First-principles data

When HoRuAsO [#129] is calculated with DFT (r2SCAN), the r2SCAN product λ⟨ω²⟩ of EPC constant and mean square phonon frequency is 88 meV² and the logarithmic average phonon frequency ω_log in r2SCAN is 14.7 meV.

We ran DFT (r2SCAN) on VS [#194] and found that its mass per unit volume is 4.40 g cm⁻³, its energy above the convex hull of competing phases is -95 meV per atom and its cohesion energy is 5.13 eV per atom. In experiments on it, the density is 4.89 g/cm³ (hexagonal, theoretical density).

We ran strained cells' levels (r2SCAN, without spin-orbit coupling) on Ag2MgSnTe4 [#82] (temperature: 300, bands: hse06, carriers: holes, doping: 19) and found that its hole deformation potential is 1.9 eV.

When Ni11O18 [#12] is calculated with r2SCAN+U, the E_form is -0.8 eV per atom.

We ran SCAN on Be4GeSi [#65] and found that its mean atomic volume is 15 Å³ per atom.

We ran DFT (r2SCAN) on the (10-11) surface of IrO3 [P6322] and found that its specific surface energy is 1.2 J m-2.

When TiVO3 [#12] is calculated with r2SCAN+U, the shear modulus is 80 GPa and the elastic modulus is 205 GPa.

We ran DFT (r2SCAN) on Ca5Ge2N6 [#12] and found that its E_form is -0.9 eV per atom.

When Mg2HgZnTe4(100) [#82] is calculated with r2SCAN+rVV10, the specific surface energy is 0.6 J m-2.

We ran perturbation theory (r2SCAN) on AcAs [#225] (temperature: 600, bands: hse06, carriers: electrons, doping: 19) and found that its ε∞ used in AMSET is 13.9.

When the (113) surface of Pd5Ag3Au4 [P-4m2] is calculated with DFT (r2SCAN), the vacuum work function is 5.0 eV.

We ran r2SCAN+rVV10 on AgZn2InTe4 [#82] and found that its E_form is -0.4 eV per atom.

When NiAs-type PtSb is calculated with DFT (r2SCAN), the E_form is -0.4 eV per atom. Experimentally, it has a formation enthalpy of -105 kJ/mol (298.15 K, direct synthesis calorimetry).

When Cs4Tl2Ti2O7(101) [#14] is calculated with DFT (r2SCAN), the ionization potential is 3.5 eV.

We ran DFT (r2SCAN) on Hf4C3Cl2 [#164] and found that its magnetic moment is 0.0 μB/atom.

When LiTcGa2 [#225] is calculated with DFT (r2SCAN), the mean atomic volume is 14 Å³ per atom.

When Ca3Al2Sb4 [#58] is calculated with hybrid DFT (HSE06), the magnetic moment is 0.0 μB/atom.

When ZrSiO [#129] is calculated with DFT (PBEsol), the mean atomic volume is 13 Å³ per atom.

We ran DFT (r2SCAN) on Al2Ti2SnGeSiO13 [#143] (temperature: 300) and found that its lattice contribution to the c-axis thermal conductivity at 300 K from Boltzmann transport theory at the r2SCAN level is 7.71 W/m·K.

We ran DFT (r2SCAN) on AlGe2P [#160] and found that its mean atomic volume is 22 Å³ per atom.

We ran DFT (PBEsol) on Ba2Pd(210) [#136] and found that its specific surface energy is 0.5 J m-2.

We ran DFT (r2SCAN) on SnBrF [#62] and found that its mass per unit volume is 4.70 g cm⁻³, its energy above the convex hull of competing phases is -2 meV per atom and its cohesion energy is 3.46 eV per atom.

When PbBi6O12(01-1) [#1] is calculated with DFT (r2SCAN) (remark: may be polar), the specific surface energy is 0.4 J m-2.

When Pd2Al [#225] (spin-orbit: if heavy) is calculated with phonons alone in r2SCAN, at 300 K, the intrinsic (phonon-limited) resistivity ρe-ph at T = 300 K (r²SCAN plus SOC correction, if any) is 3.47 μΩ·cm and the r2SCAN electron mean free path at 300 K, including any spin-orbit correction is 38.6 nm.

When Tl2ZrTa2WO11(01-1) [#2] is calculated with DFT (r2SCAN), the ionization potential is 7.0 eV.

When La4Ni5Cu2 [#10] is calculated with DFT (r2SCAN), the shear modulus is 22 GPa and the elastic modulus is 61 GPa.

We ran DFT (r2SCAN) on Nb12SnGe3(1-10) [#2] and found that its vacuum work function is 3.8 eV.

We ran r2SCAN+DMFT at 600 K, paramagnetic, with an assumed rate for phonons on V3O4 [#214] (double counting: following, bands: r2scan, kelvin: 600) and found that its dc resistivity ρ at T = 600 K (DMFT) is 467 μΩ·cm and its DMFT Seebeck coefficient at 600 K is 32 uV/K.

When the (011) surface of ScMo2C2H [Immm] is calculated with DFT (PBEsol), the specific surface energy is 2.3 J m-2.

When V3B2(111) [#127] is calculated with DFT (r2SCAN), the specific surface energy is 3.8 J m-2.

When ReB3(11-22) [#194] is calculated with DFT (r2SCAN), the vacuum work function is 5.2 eV.

When CrHfSbO6 [#163] (temperature: 300) is calculated with Boltzmann equation in r2SCAN+U (remark: without scattering by spins), the κl,avg (300 K, phonon BTE, r2SCAN+U) is 20.35 W/m·K, the lowest directional κL at 300 K (r²SCAN+U) is 20.3 W/m·K and the r2SCAN+U Boltzmann-transport phonon thermal conductivity anisotropy factor (highest/lowest direction) at T = 300 K is 1.01.